[DFT (LDA)] trigonal Mo2Ti2CN3 (P3m1, No. 156): D(E) averaged from about 0.4 eV below to about 0.4 eV above EF = 0.447 states/eV per atom, maximum atom-resolved spin moment = 0.000 μB
[DFT-r2SCAN] monoclinic Ca6Sc2N2BiSb3 (C2, No. 5): atomic volume = 24.6 Å3/atom
[r²SCAN+rVV10] hexagonal Nb3S4 (P6_3/m, No. 176): D(E) averaged from about 0.4 eV below to about 0.4 eV above EF = 0.417 states/eV per atom
[SOGGA11] tetragonal NiRh2Ti (P4/mmm, No. 123), Al-on-Ni substitution (AlNi), 1 in 8: D(E) averaged from about 0.4 eV below to about 0.4 eV above EF = 0.862 states/eV per atom
[PBEsol+DMFT] cubic CoMoNb2 (Fm-3m, No. 225), Cr-on-Nb substitution (CrNb), 1 in 16: largest persistent d-electron local moment in the paramagnet = 2.371 μB, largest instantaneous d-shell moment m_inst = 2.990 μB
[DFT-PBEsol] monoclinic TbH2O2Cl (P2_1/m, No. 11) (remark: not the ground state): lattice parameter a = 6.211 Å, lattice constant b = 3.600 Å, lattice parameter c = 6.531 Å, ρ_calc = 5.407 g/cm3, average nearest-neighbor distance = 1.444 Å, lattice parameter β (conventional cell) = 106.2 degrees; vs experimental value: a = 6.152, b = 3.709, c = 6.659 Å (single crystal, 140 K, single-crystal X-ray diffraction, on the paper's own axes)
[N12] triclinic Te3Se8IO3 (P1, No. 1), far pair (remark: doubtful: it includes the strain energy of another functional's geometry): pair binding energy (negative = bound) = -0.157 eV
[DFT-HSE06] orthorhombic CaAs2 (Pnma, No. 62), Ge-on-As substitution (GeAs) (7-fold site), 1 in 16 (remark: doubtful: it includes the strain energy of another functional's geometry): substitution energy = 0.69 eV
[DFT-r2SCAN] BaScO3 (Pm-3m), Bi substituting for Sc, 1 in 8: D(E) averaged from about 0.4 eV below to about 0.4 eV above EF = 0.862 states/eV per atom
[DFT-HSE06] monoclinic Zn2HgTe3(010) surface (Cc, No. 9), 6.6 Å film: theoretical band-gap energy = 2.11 eV
[MS1] hexagonal Pt4SrB (P6/mmm, No. 191), neutral missing Pt atom (VPt) (13-fold site), 36-atom cell: D(E) averaged from about 0.4 eV below to about 0.4 eV above EF = 0.488 states/eV per atom
[PET-OMat-S (machine-learned potential)] SrCu4Ga4 (I4/m): formation energy per atom = -0.17 eV per atom
[DFT-PBEsol] tetragonal ordered MnAl0.25Ga0.75Ge (I4mm, No. 107): alloy formation enthalpy from the P4/nmm parent compounds MnGaGe and MnAlGe = 0.120 meV atom⁻¹, ν (Hill average) = 0.298, polycrystalline longitudinal elastic wave velocity vl = 5.546 km/s, vt (polycrystal) = 2.973 km/s, Debye temperature derived from elastic moduli = 406.3 K
[DFT-PBEsol] tetragonal HgAg2GeSe4(100) surface (I-42m, No. 121), 8.8 Å film: ionization potential = 5.59 eV
[DFT-r2SCAN] tetragonal ordered CaCd0.25Hg0.75Ge (I-42m, No. 121): ρ_calc = 6.722 g/cm3, average nearest-neighbor distance = 2.936 Å, lattice parameter a = 6.288 Å, lattice parameter c = 14.56 Å, average distance between Hg and its 12 nearest neighbours = 3.093 Å, average distance between Cd and its 12 nearest neighbours = 3.095 Å
[DFT-PBEsol] orthorhombic Al4Cu2NiRh (Amm2, No. 38), neutral missing Al atom (VAl) (site 2 of 2), 32-atom cell, from the pure elements: defect formation enthalpy ΔHf = 2.00 eV
[DFT-PBEsol] SnGe8C (Cm), neutral Ge vacancy (site 5 of 8), 30-atom cell (remark: doubtful: a label or description may not fit the structure that was computed): D(E) averaged from about 0.4 eV below to about 0.4 eV above EF = 0.240 states/eV per atom
[DFT-PBEsol] LaIrGe (P63/mmc): bulk modulus B0 = 113 GPa
[DFT-HSE06] Ir2In3 (P-3m1), (0001) surface, 16.5 Å film: theoretical band-gap energy = 0.00 eV
[MACE-MPA-0 (machine-learned potential)] tetragonal ZrBaN2(100) surface (P4/nmm, No. 129), 10.3 Å film: surface energy = 0.98 J m⁻²
[HSE12] orthorhombic CuAuLa2(100) surface (Pmn2_1, No. 31), 9.3 Å film: workfunction = 3.09 eV
[DFT (LDA)] rhombohedral Mg4RbSb3 (R-3m, No. 166), neutral Rb interstitial (Rb_i), 32-atom cell, from the pure elements (remark: doubtful: it includes the strain energy of another functional's geometry): defect formation enthalpy ΔHf = 0.89 eV
[MS0] Cs2Zn2STe2 (C2/m), (110) surface, 12.4 Å film: theoretical smallest valence-to-conduction band gap at the same k-point = 2.542 eV
[optB88-vdW] orthorhombic Al2Fe3B2(110) surface (Cmmm, No. 65), 5.7 Å film: magnetization M = 0.55 μ_B/atom
[DFT-r2SCAN] rhombohedral ordered Zr0.75Ti0.25Se2 (R-3m, No. 166), In-on-Zr substitution (InZr), 1 in 6 (remark: doubtful: it includes the strain energy of another functional's geometry): substitution energy = 3.99 eV
[DFT-PBEsol] rhombohedral GaFe4Ge3 (R3, No. 146), As-on-Ge substitution (AsGe), 1 in 12: lattice parameter a = 6.480 Å, lattice parameter c = 8.066 Å, mean distance between the dopant and its 13 nearest neighbours = 2.649 Å, ΔV/V (per-atom volumes) = -0.153 %
[GAM] LaAgSb (P63/mmc), Si substituting for Sb, 1 in 12 (remark: doubtful: it relaxed to a cell whose proportions differ from the given one's by over 8%): substitution energy = 1.02 eV
[DFT-PBEsol] orthorhombic Y3Si(010) surface (Pnma, No. 62), 4.5 Å film: surface energy = 1.25 J m⁻²
[DFT-r2SCAN] Zr3B4 (Immm), neutral H interstitial, 35-atom cell, B-rich: defect formation enthalpy ΔHf = -0.78 eV
[DFT-HSE06] rhombohedral Ni2FeGeO6 (R3, No. 146) (remark: doubtful: the cells may differ in a second way, such as a distortion that only some of them made, so their differences needn't come from the stated change): D(E) averaged from about 0.4 eV below to about 0.4 eV above EF = 0.191 states/eV per atom
[DFT-r2SCAN] Ti5Mo (P-1), (001) surface, 6.6 Å film: average nearest-neighbor distance = 2.590 Å, geometric slab thickness excluding atomic radii = 4.192 Å, shortest interatomic contact = 2.560 Å
[rev-vdW-DF2] hexagonal ordered InTe0.5Se0.5 (P6_3mc, No. 186), nanosheet, 1 layer: conduction-band effective mass = 0.17 m_0